Computed values

Sb$_{2}$SeTe$_{2}$ (space group R3m, no. 160), nanosheet, number of layers: 1
functional: HSE06 hybrid DFT
calculated minimum vertical band gap: 1.236 eV
experimental value: bulk Sb2SeTe2 (R-3m): band gap = 0.34 eV (296 K, optical transmission)

1T-HfS$_{2}$ (space group P$\bar{3}$m1, no. 164), nanosheet, number of layers: 3
functional: rev-vdW-DF2
calculated minimum vertical band gap: 1.989 eV